Calculated properties

With r²SCAN, we obtain for monoclinic BaBiO3 [C2/m] an average volume per atom of 17 Å³/atom. As measured, it has a volume of 16.35 Å³/atom (diffraction).

Calculations on cubic niobium oxide (NbO) [Pm-3m] with PBEsol+SOC yield a density of states within about 0.4 eV of the Fermi energy of 0.414 states/eV per atom.

With PBEsol+DMFT, we obtain for BaCu3O4 [Cmmm] a maximum PM-phase persistent d-shell moment of 0.457 μ_B and a maximum instantaneous local moment of a d shell of 0.909 μ_B.

Calculations on tetragonal intermetallic Fe3Al5 [P4/mmm] with PBEsol yield a bulk modulus B_0 of 162 GPa.

Calculations on Sn(V) in gamma-VH2 (substituted fraction x = 1/16) with PBEsol yield a density of states within about 0.4 eV of the Fermi energy of 0.538 states/eV per atom, a DOS spin polarization near E_F of 4.79 % and a total magnetic moment per cell of 3.529 μ_B.

With r²SCAN, we obtain for the (11-20) facet of hexagonal strontium copper phosphide (SrCuP) [P-6m2] (14.1 Å slab) a density of states within about 0.2 eV of the Fermi energy of 0.079 states/eV per atom.

With r2SCAN+rVV10, we obtain for neutral P(i) in orthorhombic potassium sodium phosphide (KNa2P) [Pmmn] (32-atom host supercell, chemical potentials taken from the elemental phases) (remark: doubtful: it includes the strain energy of another functional's geometry) an E_form of 0.2 eV.

With r²SCAN, we obtain for tetragonal hafnium oxide (Hf4O5) [I4/m] an E_form of -2.8 eV/atom.